First-principles data

Task: estimate the GGA-PBE result for Li<sub>2</sub>Au (R3m, no. 160).
Answer: density 6.742 g/cm³, mean distance to the nearest neighbour 2.692 Å, lattice constant a 2.995 Å, lattice constant c 20.05 Å and mean distance from the Au site to its 12 nearest neighbours 2.844 Å

Q: What does GGA-PBEsol give for FeCoB<sub>2</sub> (I-4m2, no. 119)?
A: The density is 7.356 g/cm³, the mean distance to the nearest neighbour is 1.941 Å, the lattice constant a is 2.908 Å, the lattice constant c is 14.56 Å and the mean distance from the Fe site to its 7 nearest neighbours is 2.137 Å.

Task: estimate the GGA-PBE result for AlGaZnO<sub>4</sub> (R3m, no. 160).
Answer: density 5.021 g/cm³, mean distance to the nearest neighbour 1.946 Å, lattice constant a 3.156 Å, lattice constant c 26.01 Å and mean distance from the Al site to its 6 nearest neighbours 2.039 Å

Q: What does LDA give for half-Heusler LiAuSb (uniaxial strain ∥ [110]: -1.5%)?
A: The density is 8.815 g/cm³, the mean distance to the nearest neighbour is 2.705 Å, the shortest distance from Sb to its first shell of neighbours is 2.703 Å, the longest distance from Sb to its first shell of neighbours is 2.720 Å and the mean transverse strain is 0.701 %.

As measured, WO2 (monoclinic, P21/c) has a density of 10.8 g/cm³ (298 K).
Task: estimate the GGA-PBEsol result for rutile WO<sub>2</sub>.
Answer: density 10.87 g/cm³, mean distance to the nearest neighbour 1.967 Å, lattice constant a 4.966 Å, lattice constant c 2.674 Å and mean distance from the W site to its 6 nearest neighbours 2.017 Å

Q: What does GGA-PBE give for InBAsSb (Pmm2, no. 25)?
A: The density is 5.651 g/cm³, the mean distance to the nearest neighbour is 2.305 Å, the lattice constant a is 3.379 Å, the lattice constant b is 4.076 Å, the lattice constant c is 6.877 Å and the mean distance from the B site to its 4 nearest neighbours is 2.229 Å.

Experiment gives Re (P63/mmc) a density of 21.03 g/cm³ (293 K) and a = 2.761, c = 4.458 Å (hcp, 293 K).
Q: What does GGA-PBE give for hcp Re (P63/mmc)?
A: The density is 20.71 g/cm³, the mean distance to the nearest neighbour is 2.754 Å, the lattice constant a is 2.774 Å, the lattice constant c is 4.481 Å and the mean distance from the Re site to its 12 nearest neighbours is 2.764 Å.

Task: estimate the GGA-PBEsol result for SrNbO<sub>3</sub> (Imma, no. 74).
Answer: density 5.881 g/cm³, mean distance to the nearest neighbour 2.134 Å, lattice constant a 5.667 Å, lattice constant b 7.998 Å, lattice constant c 5.694 Å and shortest distance from Nb to another atom 2.016 Å

Q: What does r²SCAN give for SnCaHf<sub>2</sub>O<sub>6</sub> (Amm2, no. 38)?
A: The density is 7.312 g/cm³, the mean distance to the nearest neighbour is 2.059 Å, the lattice constant a is 8.123 Å, the lattice constant b is 5.768 Å, the lattice constant c is 5.930 Å and the mean distance from the Ca site to its 5 nearest neighbours is 2.497 Å.

Q: What does GGA-PBEsol give for NbRu (P4/mmm, no. 123)?
A: The density is 10.41 g/cm³ and the mean distance to the nearest neighbour is 2.725 Å.

In the lab, GaAs (F-43m) shows a density of 5.31 g/cm³ (cubic, 298 K) and a = 5.646 Å.
Task: estimate the LDA result for zinc-blende GaAs.
Answer: density 5.433 g/cm³, mean distance to the nearest neighbour 2.431 Å, lattice constant a 5.613 Å and mean distance from the As site to its 4 nearest neighbours 2.431 Å

Q: What does GGA-PBE give for ZrSiN2O (Cc)?
A: The density is 3.465 g/cm³, the mean distance to the nearest neighbour is 1.740 Å, the lattice constant a is 10.17 Å, the lattice constant b is 5.727 Å, the lattice constant c is 5.380 Å and the β of the conventional cell is 91.36 °.

In the lab, Ba2ScTaO6 (Fm-3m) shows a = 8.226 Å (powder, synchrotron X-ray diffraction).
Q: What does GGA-PBEsol give for cubic double perovskite Ba<sub>2</sub>ScTaO<sub>6</sub>?
A: The density is 7.214 g/cm³, the mean distance to the nearest neighbour is 2.183 Å, the lattice constant a is 8.190 Å and the mean distance from the Sc site to its 6 nearest neighbours is 2.104 Å.

Q: What does r²SCAN give for YLuScAlO<sub>6</sub> (R3, no. 146)?
A: The density is 5.969 g/cm³, the mean distance to the nearest neighbour is 2.018 Å, the lattice constant a is 5.413 Å, the lattice constant c is 14.20 Å and the mean distance from the Y site to its 6 nearest neighbours is 2.270 Å.

As measured, unstrained SrCoO3 (perovskite, Pm-3m) has a density of 5.605 g/cm³ (from unit-cell volume).
Q: What does GGA-PBEsol give for cubic perovskite SrCoO3 (Pm-3m) (-1% biaxial strain in the (001) plane)?
A: The density is 6.031 g/cm³, the mean distance to the nearest neighbour is 2.035 Å, the shortest distance from Sr to its first shell of neighbours is 2.647 Å, the longest distance from Sr to its first shell of neighbours is 2.675 Å and the strain normal to the (001) plane is 1.112 %.

Q: What does GGA-PBE give for Fe3AsO7 (R3m)?
A: The density is 4.189 g/cm³, the mean distance to the nearest neighbour is 1.830 Å, the lattice constant a is 8.262 Å, the lattice constant c is 7.130 Å and the mean distance from the As site to its 4 nearest neighbours is 1.714 Å.

Q: What does GGA-PBE give for HfTa3C4 (Pmmm)?
A: The density is 13.89 g/cm³, the mean distance to the nearest neighbour is 2.244 Å, the lattice constant a is 3.192 Å, the lattice constant b is 4.507 Å, the lattice constant c is 6.391 Å and the mean distance from the Hf site to its 6 nearest neighbours is 2.273 Å.

In experiments on Fe3Ga (Fm-3m), a = 5.812 Å.
Q: What does GGA-PBEsol give for D03 Fe3Ga (Fm-3m)?
A: The density is 8.522 g/cm³, the mean distance to the nearest neighbour is 2.467 Å, the lattice constant a is 5.697 Å and the mean distance from the Ga site to its 8 nearest neighbours is 2.467 Å.

Q: What does GGA-PBEsol give for Cr2NCl (P3m1) (remark: doubtful)?
A: The density is 5.205 g/cm³, the mean distance to the nearest neighbour is 1.952 Å, the lattice constant a is 3.135 Å, the lattice constant c is 5.749 Å and the mean distance from the Cr site to its first shell of neighbours is 1.820 Å.

Q: What does GGA-PBEsol give for BaZrSe<sub>3</sub> (P6<sub>3</sub>/mmc, no. 194)?
A: The density is 5.695 g/cm³, the mean distance to the nearest neighbour is 2.841 Å, the lattice constant a is 7.062 Å, the lattice constant c is 6.285 Å and the mean distance from the Se site to its 2 nearest neighbours is 2.668 Å.

Task: estimate the LDA result for Ir2Au2Ga3Si3 (Pm).
Answer: density 11.22 g/cm³, mean distance to the nearest neighbour 2.481 Å, lattice constant a 5.537 Å, lattice constant b 3.930 Å, lattice constant c 7.380 Å and β of the conventional cell 98.89 °

Task: estimate the GGA-PBE result for CSi<sub>7</sub> (P-4m2, no. 115).
Answer: density 2.459 g/cm³, mean distance to the nearest neighbour 2.227 Å, lattice constant a 3.670 Å, lattice constant c 10.46 Å and mean distance from the C site to its 4 nearest neighbours 2.082 Å

Task: estimate the GGA-PBEsol result for PbAl<sub>2</sub>ZrO<sub>6</sub> (Imm2, no. 44).
Answer: density 7.090 g/cm³, mean distance to the nearest neighbour 1.966 Å, lattice constant a 5.367 Å, lattice constant b 7.436 Å, lattice constant c 5.263 Å and mean distance from the Pb site to its 12 nearest neighbours 2.687 Å

Q: What does LDA give for MnPdOSe (Cm, no. 8)?
A: The density is 7.778 g/cm³, the mean distance to the nearest neighbour is 2.050 Å, the lattice constant a is 5.182 Å, the lattice constant b is 3.083 Å, the lattice constant c is 7.075 Å and the β of the conventional cell is 104.4 °.